Simulation summary

When AgGaSe2 in P42/m (on the lattice of AuGaSe2) is calculated with DD-PBE0, the calculated smallest direct gap is 3.938 eV. As measured, unstrained AgGaSe2 (I-42d) has a band gap of 1.7 eV (optical absorption edge).
When CaMg6Sc in P-6m2 (on the lattice of CaMg6Y) is calculated with DFT-r2SCAN, the mean distance to the nearest neighbour is 3.239 Å and the mean distance from the Sc site to its 12 nearest neighbours is 3.322 Å.
We ran HSE06+D3(BJ) on Ga2TeSe in R3m, rhombohedral and found that its calculated band gap is 1.20 eV. Experiment gives GaTe0.5Se0.5 (alloy, monoclinic, C2/m) a band gap of 1.8 eV (nanostructure, photoluminescence).
When lanthanum gold nitride (La3AuN3) in P4/mmm, tetragonal is calculated with vdW-DF, the formation energy is -1.38 eV per atom.
When Ti3C2Ge in P6_3/mmc, hexagonal (+1.6% biaxial strain in the (0001) plane) is calculated with DFT-PBEsol, the resistivity from phonons at 300 K (in the basal plane) is 14.50 μΩ cm, the resistivity from phonons at 300 K (along c) is 19.67 μΩ cm, the electron-phonon coupling constant λ is 0.240 and the electrons' mean free path at 300 K is 10.66 nm. Experimentally, unstrained Ti3C2Ge (312 MAX phase, P63/mmc) has a resistivity of 28 μΩ cm (300 K). Experimentally, unstrained Ti3C2Ge (P63/mmc) has a resistivity of 26 μΩ cm (295 K).
We ran DFT-HSE06 on TiNi2Si2 in I4/mmm and found that its volume is 12.6 Å³ per atom.
When titanium tantalum niobium nitride (Ti2TaNbN4) in I4/mmm, tetragonal is calculated with MACE-MPA-0 (machine-learned potential), the bulk modulus is 274 GPa.
We ran rev-vdW-DF2 on zinc aluminum tin oxide (ZnAl2SnO6) in P-3m1, trigonal (+0.8% biaxial strain in the (0001) plane) and found that its energy relative to the unstrained cell is 1.333 meV/atom and its mean in-plane stress, positive in tension is 2.296 GPa.